Calculated properties

compound, space group, case, functional, result, experiment
TiN, -, -, LDA, "near-Fermi-level density of states (DOS, window half-width ≈ 0.2 eV) 0.406 states/eV per atom; mean Fermi velocity ⟨v_F⟩ 7.252 10⁵ m/s", -
NiSi(010) surface, Pmmn, 13.1 Å film, r²SCAN, "near-Fermi-level density of states (DOS, window half-width ≈ 0.2 eV) 0.302 states/eV per atom", -
1T-TiSe₂, -, "two-dimensional crystal, 3 layers", PBE+D2, "near-Fermi-level density of states (DOS, window half-width ≈ 0.2 eV) 0.275 states/eV per atom", -
dhcp Al, -, -, r²SCAN, "near-Fermi-level density of states (DOS, window half-width ≈ 0.2 eV) 0.365 states/eV per atom; mean Fermi velocity ⟨v_F⟩ 13.59 10⁵ m/s", -
Ru2PtNi, P4mm, -, GGA-PBE, "near-Fermi-level density of states (DOS, window half-width ≈ 0.2 eV) 1.254 states/eV per atom; mean Fermi velocity ⟨v_F⟩ 3.673 10⁵ m/s", -
LaMn2Ge2, I4/mmm, -, GGA-PBEsol, "near-Fermi-level density of states (DOS, window half-width ≈ 0.2 eV) 0.681 states/eV per atom; spin polarization ratio near the Fermi energy -34.51 %; highest spin moment of any atom 2.182 μB", "ordered moment 3.13 μB (for Mn, roughly, the total of in-plane spiral and ferromagnetic components, at 28 K, by neutron diffraction, on a powder)"
CoCu(100) surface, C2/m, 12.3 Å film, GGA-PBE, "near-Fermi-level density of states (DOS, window half-width ≈ 0.2 eV) 0.882 states/eV per atom; spin polarization ratio near the Fermi energy -62.08 %; highest spin moment of any atom 1.706 μB", -
Mg2ZnPd, Fm-3m, "(110) surface, 9.1 Å film", GGA-PBE, "near-Fermi-level density of states (DOS, window half-width ≈ 0.2 eV) 0.502 states/eV per atom", -